First-principles data

sphalerite ZnSe, 1 GPa | LDA (remark: without LO-TO splitting) | highest-frequency Γ mode without LO–TO splitting: 225 1/cm; vs experiment: ZnSe (zinc blende, F-43m) at ambient pressure: highest zone-centre phonon = 205 cm⁻¹ (powder, 300 K, Raman scattering)
MoRuNiAl [F-43m] | rMS-RPBEl | net magnetic moment μ: 0.29 μB/atom